ordered ZrGe0.5Si0.5O4 [I-4], under biaxial strain of +1% in the (100) plane; GGA-PBE; lattice parameter c 10.77 angstrom; ρ_calc 5.395 g/cc; mean nearest-neighbour distance 1.803 angstrom; minimum first-shell coordination distance d_min of Zr 2.120 angstrom; longest Zr bond length in the first coordination shell 2.381 angstrom; ε_zz (z normal to the (100) plane) -0.816 %
tin silicide Sn5Si9 [R3m], ε_[11-20] = -1.2%, uniaxial; GGA-PBE; lattice parameter c 71.71 angstrom; ρ_calc 3.937 g/cc; mean nearest-neighbour distance 2.470 angstrom; minimum first-shell coordination distance d_min of Si 2.349 angstrom; longest Si bond length in the first coordination shell 2.629 angstrom; mean transverse normal strain 0.270 %
barium calcium titanium oxide BaCaTiO4 [I4mm], under biaxial strain of +0.8% in the (100) plane; GGA-PBEsol; lattice parameter c 12.79 angstrom; ρ_calc 4.902 g/cc; mean nearest-neighbour distance 2.121 angstrom; minimum first-shell coordination distance d_min of Ba 2.518 angstrom; longest Ba bond length in the first coordination shell 2.815 angstrom; ε_zz (z normal to the (100) plane) -0.464 %
ordered Sr2Hg0.5Cd0.5Ge [R-3m], under biaxial strain of -3% in the (11-20) plane; GGA-PBEsol; lattice parameter c 25.96 angstrom; ρ_calc 6.103 g/cc; mean nearest-neighbour distance 3.235 angstrom; minimum first-shell coordination distance d_min of Ge 3.228 angstrom; longest Ge bond length in the first coordination shell 3.369 angstrom; ε_zz (z normal to the (11-20) plane) 1.539 %
zirconium(IV) oxide [P42/nmc]; GGA-PBEsol (remark: doubtful); lattice parameter c 5.177 angstrom; vs measured: a = 3.64, c = 5.27 Å (tetragonal)
hafnium tantalum niobium carbide HfTa3NbC5 [I4mm], under biaxial strain of -0.75% in the (100) plane; GGA-PBEsol; lattice parameter c 22.18 angstrom; ρ_calc 13.11 g/cc; mean nearest-neighbour distance 2.205 angstrom; minimum first-shell coordination distance d_min of Ta 2.186 angstrom; longest Ta bond length in the first coordination shell 2.235 angstrom; ε_zz (z normal to the (100) plane) 0.464 %
intermetallic RhAl4 [R-3m]; GGA-PBE (remark: doubtful); lattice parameter c 32.00 angstrom
Ni3Fe [R-3m], +2% uniaxial strain along [11-20]; GGA-PBEsol; lattice parameter c 24.12 angstrom; ρ_calc 9.060 g/cc; mean nearest-neighbour distance 2.454 angstrom; minimum first-shell coordination distance d_min of Fe 2.454 angstrom; longest Fe bond length in the first coordination shell 2.507 angstrom; mean transverse normal strain -0.599 %
lithium hexafluorotitanate [P42/mnm], ε_[100] = -1%, uniaxial; GGA-PBE; lattice parameter c 9.071 angstrom; ρ_calc 2.906 g/cc; mean nearest-neighbour distance 1.925 angstrom; minimum first-shell coordination distance d_min of Li 2.045 angstrom; longest Li bond length in the first coordination shell 2.120 angstrom; mean transverse normal strain 0.294 %; vs measured: unstrained Li2TiF6 (P42/mnm): a = 4.63, c = 8.935 Å (diffraction)
Mo2PTe2 [R-3m]; PBE+D3(BJ) (remark: doubtful); lattice parameter c 26.08 angstrom
intermetallic Li7Mg [P-6m2], under biaxial strain of +0.8% in the (0001) plane; GGA-PBEsol (remark: doubtful: the k-mesh, or the interpolation on it, may be too coarse); lattice parameter c 5.014 angstrom; ρ_calc 0.743 g/cc; mean nearest-neighbour distance 3.052 angstrom; minimum first-shell coordination distance d_min of Li 3.043 angstrom; longest Li bond length in the first coordination shell 3.080 angstrom; ε_zz (z normal to the (0001) plane) -0.348 %
strontium calcium fluoride SrCa2F6 [I4/mmm], ε_[100] = -1.5%, uniaxial; GGA-PBEsol; lattice parameter c 16.74 angstrom; ρ_calc 3.687 g/cc; mean nearest-neighbour distance 2.369 angstrom; minimum first-shell coordination distance d_min of Ca 2.349 angstrom; longest Ca bond length in the first coordination shell 2.383 angstrom; mean transverse normal strain 0.479 %
intermetallic WAl4 [I4/m], under biaxial strain of +2.4% in the (100) plane; GGA-PBE; lattice parameter c 3.672 angstrom
NiAs-type chromium monoantimonide [P63/mmc], under biaxial strain of +3.6% in the (10-10) plane; GGA-PBEsol; lattice parameter c 5.936 angstrom; ρ_calc 7.174 g/cc; mean nearest-neighbour distance 2.708 angstrom; minimum first-shell coordination distance d_min of Cr 2.708 angstrom; longest Cr bond length in the first coordination shell 2.968 angstrom; ε_zz (z normal to the (10-10) plane) -2.996 %; vs measured: unstrained CrSb (NiAs type, P63/mmc): a = 4.11, c = 5.44 Å; unstrained CrSb (P63/mmc): density 7.11 g/cm³
ruthenium iron carbide RuFe3C4 [R3], under biaxial strain of -1.5% in the (11-20) plane; DFT-LDA; lattice parameter c 6.873 angstrom; ρ_calc 7.852 g/cc; mean nearest-neighbour distance 1.871 angstrom; minimum first-shell coordination distance d_min of Ru 1.948 angstrom; longest Ru bond length in the first coordination shell 2.020 angstrom; ε_zz (z normal to the (11-20) plane) 0.519 %
titanium cadmium nitride Ti2CdN2 [P4mm]; GGA-PBE (remark: doubtful); lattice parameter c 5.393 angstrom; mean radius of the first coordination shell around the cadmium site 2.295 angstrom
PbCdSeTe [R3m], under biaxial strain of +2.4% in the (10-10) plane; GGA-PBE; lattice parameter c 21.80 angstrom; ρ_calc 7.289 g/cc; mean nearest-neighbour distance 2.971 angstrom; minimum first-shell coordination distance d_min of Te 3.042 angstrom; longest Te bond length in the first coordination shell 3.233 angstrom; ε_zz (z normal to the (10-10) plane) -2.320 %
magnesium zinc oxide Mg5Zn2O7 [R-3m], ε_[11-20] = -2.25%, uniaxial; GGA-PBEsol; lattice parameter c 51.38 angstrom; ρ_calc 4.627 g/cc; mean nearest-neighbour distance 2.086 angstrom; minimum first-shell coordination distance d_min of Mg 2.077 angstrom; longest Mg bond length in the first coordination shell 2.130 angstrom; mean transverse normal strain 0.532 %
LaBiFe2O6 [R3], -4.5% biaxial strain in the (11-20) plane; GGA-PBE; lattice parameter c 13.17 angstrom; ρ_calc 7.759 g/cc; mean nearest-neighbour distance 2.023 angstrom; minimum first-shell coordination distance d_min of O 1.911 angstrom; longest O bond length in the first coordination shell 2.143 angstrom; ε_zz (z normal to the (11-20) plane) 3.780 %
intermetallic Fe2Ga [Cmmm]; GGA-PBEsol (remark: doubtful); lattice parameter c 2.505 angstrom; minimum first-shell coordination distance d_min of Ga 2.505 angstrom
hafnium titanium molybdenum nitride Hf2TiMoN4 [R3m], under biaxial strain of +1.5% in the (11-20) plane; GGA-PBE; lattice parameter c 30.89 angstrom; ρ_calc 10.53 g/cc; mean nearest-neighbour distance 2.196 angstrom; minimum first-shell coordination distance d_min of Mo 2.201 angstrom; longest Mo bond length in the first coordination shell 2.259 angstrom; ε_zz (z normal to the (11-20) plane) -1.185 %
Co2CS [Pmn21], under biaxial strain of -1% in the (010) plane; GGA-PBE (remark: doubtful); lattice parameter c 5.164 angstrom
molybdenum thallium telluride Mo3TlTe3 [P63/m], under biaxial strain of -0.5% in the (10-10) plane; GGA-PBEsol; lattice parameter c 4.540 angstrom; ρ_calc 8.329 g/cc; mean nearest-neighbour distance 2.834 angstrom; minimum first-shell coordination distance d_min of Te 2.805 angstrom; longest Te bond length in the first coordination shell 2.848 angstrom; ε_zz (z normal to the (10-10) plane) 0.471 %; vs measured: unstrained Mo3TlTe3 (P63/m): c = 4.594 Å
Ag2PbGeSe4 [I-4], ε_[110] = +2%, uniaxial; GGA-PBE; lattice parameter c 12.47 angstrom; ρ_calc 5.644 g/cc; mean nearest-neighbour distance 2.557 angstrom; minimum first-shell coordination distance d_min of Ag 2.672 angstrom; longest Ag bond length in the first coordination shell 2.766 angstrom; mean transverse normal strain -0.740 %